CaSm2Ga2O7 in Cc, no. 9 was studied in r2SCAN meta-GGA, where its modulus of rigidity (G) equals 73.9 GPa and its Young's modulus (Y) equals 192 GPa. Within r2SCAN meta-GGA, RbCaReO5 in Cmcm, no. 63 is found to have a modulus of rigidity (G) of 11 GPa and a Young's modulus (Y) of 28 GPa. Within r²SCAN+rVV10, Ba3BeO4 in R-3c, no. 167 is found to have a modulus of rigidity (G) of 34 GPa and a Young's modulus (Y) of 89 GPa. KMg3Pd(AsO4)3 in C2/c was studied in r2SCAN meta-GGA, where its modulus of rigidity (G) equals 53 GPa and its Young's modulus (Y) equals 137 GPa. Within r2SCAN meta-GGA, Ag5Ga6O12 in P-3m1 is found to have a modulus of rigidity (G) of 39 GPa and a Young's modulus (Y) of 108 GPa. Ti3BO in Pmn21, no. 31 was studied in r2SCAN meta-GGA, where its modulus of rigidity (G) equals 132 GPa and its Young's modulus (Y) equals 323 GPa. Within r²SCAN+U, NaBa14GdNi16O32 in Pm, no. 6 is found to have a modulus of rigidity (G) of 28 GPa and a Young's modulus (Y) of 74 GPa. Re2B3 in P-6m2 was studied in r2SCAN meta-GGA, where its modulus of rigidity (G) equals 273 GPa and its Young's modulus (Y) equals 653 GPa. Within r2SCAN meta-GGA, Sc2Ti3B2C4 in P63/mmc, no. 194 is found to have a modulus of rigidity (G) of 158 GPa and a Young's modulus (Y) of 379 GPa. Mn23B2C4 in Imm2, no. 44 was studied in r2SCAN meta-GGA, where its modulus of rigidity (G) equals 91 GPa and its Young's modulus (Y) equals 215 GPa. Within r²SCAN+rVV10, MgGa2Hf2Se8 in P-3m1, no. 164 is found to have a modulus of rigidity (G) of 20 GPa and a Young's modulus (Y) of 51 GPa. Within r2SCAN meta-GGA, Ti3Ir2O10 in Cmmm, no. 65 is found to have a modulus of rigidity (G) of 107 GPa and a Young's modulus (Y) of 280 GPa. La3PrSi4O5N6 in P213, no. 198 was studied in r2SCAN meta-GGA, where its modulus of rigidity (G) equals 56 GPa and its Young's modulus (Y) equals 146 GPa. Sc4Zr9S24 in P-31m, no. 162 was studied in r²SCAN+rVV10, where its modulus of rigidity (G) equals 26 GPa and its Young's modulus (Y) equals 64 GPa. Within r2SCAN meta-GGA, V3OsBe8 in P3m1 is found to have a modulus of rigidity (G) of 172 GPa and a Young's modulus (Y) of 398 GPa. rock-salt RbF in Fm-3m, no. 225 was studied in r²SCAN+rVV10, where its modulus of rigidity (G) equals 15 GPa and its Young's modulus (Y) equals 38 GPa. As measured, it has a shear modulus of 12.7 GPa (single crystal, Voigt-Reuss-Hill average of single-crystal constants) and a Young's modulus of 33.35 GPa (NaCl structure, polycrystal, 298 K, Voigt-Reuss-Hill average of single-crystal constants, from single-crystal elastic constants).